Calculated properties

Within PBE0, TaNb2N3 (tantalum niobium nitride) (No. 155) (remark: doubtful: the k-points may have missed a band edge, or a crossing of bands) is found to have a calculated bandgap of 0.64 eV.

Y2ScInN4 (yttrium scandium indium nitride) (No. 10) (-2.4% (001) biaxial strain) was studied in LDA, where its electron band mass equals 0.23 mₑ.

zinc-blende HgSe (pressurized to 0.5 GPa) was studied in PET-MAD-S 1.6 (machine-learned potential), where its atomic volume equals 29.5 Å3/atom. In experiments on HgSe (F-43m) at ambient pressure, the volume is 28.15 Å³/atom (diffraction).

Within revPBE, bcc Na is found to have a near-Fermi-level density of states (DOS, window half-width ≈ 0.2 eV) of 0.451 states/eV per atom and a Fermi-surface average of v_F of 11.02 10⁵ m/s.

HfZr2Nb2N5 (hafnium zirconium niobium nitride) (No. 71) (+3% (001) biaxial strain) was studied in PET-OMat-S (machine-learned potential), where its E_strained − E_unstrained equals 26.79 meV per atom and its mean in-plane stress σ_∥ (positive = tensile) equals 12.17 GPa.

Within PBEsol, CaCrCl5 (calcium chromium chloride) (No. 15) (NSP calculation) is found to have an atomic volume of 23.2 Å3/atom.

Within WC, Pb2MgIrO6 (lead magnesium iridium oxide) (No. 225) is found to have a near-Fermi-level density of states (DOS, window half-width ≈ 0.2 eV) of 0.586 states/eV per atom.

ZrCu (Pm-3m) was studied in PBE (remark: doubtful), where its net magnetic moment μ equals 0.22 Bohr magnetons per atom.